formula; space group; case; theory; remark; average volume per atom [Å³ per atom]; measured
SeTe7Ti2W2; P3m1; -; rev-vdW-DF2; -; 26; -
Mo7Ta; P2/m; -; EAM (force field); -; 16; -
In2PSb; R3m; under uniaxial strain of -1.5% in the [0001] direction; PBEsol; -; 29; -
Ti2MoN3; I4/mmm; -; PET-MAD-S 1.6 (machine-learned potential); -; 10; -
Cl2CsIn; Cmcm; -; PBEsol; -; 34; -
GeSi9; R3m; -; SevenNet-0 (machine-learned potential); -; 21; -
cesium nickel chloride; R-3m; -; LDA; doubtful; 22; CsNiCl3 (P63/mmc): volume 25.93 Å³/atom (100 K, diffraction)
CuF4Sb; Cmmm; pressurized to 12 GPa; RPBE; -; 14; -
Al3GaMgO8Zn; R3m; biaxial ε_∥ = +0.8%, (0001) plane; PET-OMat-S (machine-learned potential); -; 10; -
rock-salt YN; Fm-3m; -; LAK; -; 15; volume 14.65 Å³/atom (diffraction)
AlGaNSb; P3m1; -; PBE; -; 20; -
WMo3Se2Te6; P3m1; +1.2% biaxial strain in the (0001) plane; rVV10; -; 26; -
Ba3O9Ti2Zr; Amm2; -; PET-MAD-S 1.6 (machine-learned potential); -; 14; -
MgSn2O5; Cmcm; at 5 GPa; PBEsol; -; 13; -
CoCu2Ni4Pt; P3m1; pressurized to 7.5 GPa; CHGNet 0.3.0 (machine-learned potential); -; 11; -
Rh2Th; Fd-3m; -; SevenNet-0 (machine-learned potential); -; 19; Rh2Th (P63/mmc): volume 18.09 Å³/atom (diffraction)
KLiNbO6Ta; C2; -; MACE-MPA-0 (machine-learned potential); -; 15; -
CaSn; Cmcm; -1% uniaxial strain along [001]; PBE; -; 31; -
AlCoNiTi; P4mm; -; r2SCAN; -; 12; -
AlB4NP4; R3m; -; GFN1-xTB (tight binding); -; 12; -
tetragonal bismuth ferrite; -; -; rev-vdW-DF2; -; 13; BiFeO3 (R3c): volume 12.40 Å³/atom (10 K, diffraction)
As2GeS2Te2; Cm; pressurized to 4 GPa; rev-vdW-DF2; -; 24; -
LaO6SbSc2; R32; -; PBEsol; -; 13; -
SSeW; P-6m2; biaxial ε_∥ = -0.8%, (0001) plane; PBE+D3(BJ); -; 18; -
Y2Sc5GaN8; P4/mmm; +2% biaxial strain in the (001) plane; PBEsol; -; 12; -
As3Cd2I3Si2; Cm; -; LDA; -; 25; -
CaCeFe2O6; R32; at 4 GPa; CHGNet 0.3.0 (machine-learned potential); -; 11; -
copper indium oxide; P4mm; -; PBE; -; 13; CuInO2 (R-3m): volume 13.60 Å³/atom (diffraction)
cubic strontium titanate; -; under uniaxial strain of +2% in the [001] direction; PBE; -; 12; unstrained SrTiO3 (Pm-3m): volume 11.91 Å³/atom (diffraction)
Co2Cu; P-3m1; -; MACE-MPA-0 (machine-learned potential); -; 11; -
AsCuMn2Se4; Cm; biaxial ε_∥ = -1%, (001) plane; PBEsol; -; 22; -
C2GeSn2; Imm2; -; PBEsol; doubtful: the cells may differ in a second way, such as a distortion that only some of them made, so their differences needn't come from the stated change; 18; -